Simulation summary

2H-silicon carbide / PBEsol / volume: 10.3 Å³ per atom [experiment: volume 10.34 Å³/atom (diffraction)]
wurtzite aluminum phosphide in P6₃mc, no. 186 / PBE / volume: 20.9 Å³ per atom
Ti₂NbN₃ in C2/m, no. 12 / r2SCAN / volume: 9.9 Å³ per atom
GaAlSb2 in P3m1, -3% biaxial strain in the (11-20) plane / PBE / volume: 28.9 Å³ per atom
Th2Sb2SeO in P21/m, at 3 GPa / PBEsol / volume: 23.9 Å³ per atom
Nb₂S₅ in Cmmm, no. 65 / PBE / volume: 24.8 Å³ per atom
SnZnS₂ in P4/mmm, no. 123 / MACE-MPA-0 (machine-learned potential) / volume: 20.9 Å³ per atom
ZnGa₂ in P4/mmm, no. 123 / PBE / volume: 18.3 Å³ per atom
ScAl₃N₄ in Pm3̄m, no. 221 / PET-OMAD-S (machine-learned potential) / volume: 9.2 Å³ per atom
RuCo₂NiSi₈ in C2/m, no. 12, -2% isotropic strain within the (100) plane / r2SCAN / volume: 12.9 Å³ per atom
Na2LiSc3S6 in P2/m, at 20 GPa / PET-MAD-S 1.6 (machine-learned potential) / volume: 15.3 Å³ per atom
AuInSn₂ in P3̄m1, no. 164 / vdW-DF-cx / volume: 26.4 Å³ per atom
TaWTe₄ in P6̄m2, no. 187 / rev-vdW-DF2 / volume: 26.2 Å³ per atom
SnP₃ (tin triphosphide) in R3̄m, no. 166 / PBEsol / volume: 20.1 Å³ per atom [experiment: volume 20.65 Å³/atom (diffraction)]
Ca₅Ga₂As₆ in Pbam, no. 55 / PBEsol / volume: 23.4 Å³ per atom [experiment: volume 23.90 Å³/atom (diffraction)]
KNa2Cl3 in Immm / PBEsol / volume: 24.9 Å³ per atom